Calculated properties

[HSE06] Cs₄HClBr₂ (P2/m), neutral vacancy on the H sublattice, 32-site supercell: calculated maximum gap around the Fermi energy = 2.664 eV, calculated HOMO-LUMO energy gap ΔEHL = 0.653 eV, total spin magnetic moment of the cell = 1 μB, largest atomic spin magnetic moment = 0.024 μB
[r²SCAN0] ordered In₀.₇₅Ga₀.₂₅As (P4̄m2), neutral In antisite on the Ga site, 32-site supercell: calculated maximum gap around the Fermi energy = 1.322 eV, calculated HOMO-LUMO energy gap ΔEHL = 1.322 eV [lab value: undoped In0.75Ga0.25As (alloy, F-43m): band gap 0.57 eV (13 K, photoluminescence)]
[r²SCAN+SOC] Cd2GeAs4 (Pnma), Na substituting for Cd, 1 in 8: calculated maximum gap around the Fermi energy = 0.348 eV, calculated HOMO-LUMO energy gap ΔEHL = 0.000 eV
[HSE06] InSbO3, sheet: calculated maximum gap around the Fermi energy = 4.392 eV, calculated HOMO-LUMO energy gap ΔEHL = 4.392 eV
[r2SCAN] Ga₆Al₂NP₇ (Pm), neutral vacancy on the P sublattice (site 5 of 7), 32-site supercell (remark: doubtful): calculated maximum gap around the Fermi energy = 0.463 eV
[rSCAN] ordered Sn₀.₂₅Ge₀.₅Si₀.₂₅O₂ (Cmmm), neutral Sn antisite on the Ge site, 24-site supercell: calculated maximum gap around the Fermi energy = 2.853 eV, calculated HOMO-LUMO energy gap ΔEHL = 2.853 eV
[B3PW91] CsCdVCl₆ (P312), neutral interstitial H atom, 27-site supercell (remark: doubtful): calculated maximum gap around the Fermi energy = 2.104 eV
[CAM-B3LYP] Hf₃GeO₈ (P2/m), neutral native O interstitial, 24-site supercell: calculated maximum gap around the Fermi energy = 8.161 eV, calculated HOMO-LUMO energy gap ΔEHL = 8.161 eV